First-principles data

WLi₂O₄-I / HSEsol / calculated min. direct gap: 6.94 eV
monoclinic CdSiO₃ [P2₁/c, #14] / PBEsol / calculated band gap Eg: 2.64 eV; vs measured: band gap 5.1 eV (powder, 10 K, synchrotron UV-VUV luminescence excitation edge)
orthorhombic Ba₅B₃O₉F [Pnma, #62], structure from r2SCAN relaxation / DD-r2SCANH with spin-orbit coupling / calculated min. direct gap: 7.37 eV; vs measured: optical gap 5.42 eV (orthorhombic, Sr5(BO3)3F type, single crystal, 80 K, optical absorption)
orthorhombic GaCd₂AgS₄ [Pmn2₁, #31] / r2SCAN+rVV10 / unit-cell parameter a: 8.133 Å / b-axis length: 6.889 Å / c: 6.606 Å; vs measured: a = 8.139, b = 6.939, c = 6.601 Å (on the paper's own axes)
NaCl-type BaO / RPBE / calculated band gap Eg: 2.32 eV; vs measured: band gap 3.9 eV
scheelite-type WBaO₄ / PBE / unit-cell parameter a: 5.691 Å / c: 12.868 Å; vs measured: a = 5.612, c = 12.706 Å (scheelite)
Ga₅Gd₃O₁₂ garnet / HSE06 / atomic volume: 11.9 Å³ per atom; vs measured: volume 11.87 Å³/atom (diffraction)
tetragonal Au₂LaGe₂ [I4/mmm, #139] / BEEF-vdW / atomic volume: 21.9 Å³ per atom
orthorhombic CuSO₄ [Pnma, #62] / r2SCANh / unit-cell parameter a: 8.380 Å / b-axis length: 6.661 Å / c: 4.846 Å; vs measured: a = 8.396, b = 6.676, c = 4.827 Å (100 K, diffraction, on the paper's own axes)
C15 Mo₂Hf / PBE+D3 / magnetization M: 0.00 μB per atom
chalcopyrite AlAgSe₂ [I4̄2d, #122] / revPBE+D3 / atomic volume: 23.9 Å³ per atom; vs measured: volume 23.83 Å³/atom (diffraction)
chalcopyrite-type ZnGeP₂ / r2SCAN-L / calculated band gap Eg: 1.39 eV; vs measured: band gap 2.1 eV (single crystal, 300 K)
V4O7 [P-1] / HSE06 / unit-cell parameter a: 5.524 Å / b-axis length: 6.833 Å / c: 6.960 Å / unit-cell parameter α: 63.45 ° / angle between the a and c axes: 71.36 ° / interaxial angle gamma: 76.34 °; vs measured: a = 5.504 Å (four-circle X-ray diffraction, on the paper's own axes)
hetaerolite (Mn₂ZnO₄) / revTPSS (remark: in its own antiferromagnetic order) / magnetization M: 0.00 μB per atom
KNbO3 [Pm-3m] / PBE0 / elastic stiffness coefficient c33: 438 GPa / elastic stiffness coefficient c44: 106 GPa / elastic stiffness coefficient c66: 106 GPa; vs measured: C44 90 GPa (cubic, high-temperature cubic phase)
GaNb4S8 [F-43m] / r2SCAN+D3 / magnetization M: 0.00 μB per atom
tetragonal UB₄ [P4/mbm, #127] / MACE-MPA-0 (a learned potential that was trained on PBE), at its own relaxed structure and not DFT's / atomic volume: 9.9 Å³ per atom; vs measured: volume 9.97 Å³/atom (diffraction)
cristobalite-type BPO4 [I-4] / PBE / atomic volume: 11.0 Å³ per atom; vs measured: volume 10.38 Å³/atom (diffraction)
orthorhombic EuLiPSe₄ [Ama2, #40] / r2SCANh / calculated band gap Eg: 1.01 eV; vs measured: band gap 2.0 eV
monoclinic EuKPSe₄ [P2₁/m, #11] / PBE / calculated min. direct gap: 0.07 eV; vs measured: band gap 1.88 eV
tetragonal AuHf₂ [I4/mmm, #139] / SCAN / atomic volume: 19.7 Å³ per atom; vs measured: volume 20.19 Å³/atom (diffraction)
delta-Ni₂Si / r2SCAN+D4 / elastic stiffness coefficient c33: 374 GPa / elastic stiffness coefficient c44: 66.5 GPa / elastic stiffness coefficient c66: 82.3 GPa
AgAsSe2 [R-3m] / r2SCAN+rVV10 / crystal cohesive energy: 3.01 eV atom⁻¹
ferberite (WFeO₄) / PBE+U / calculated band gap Eg: 2.24 eV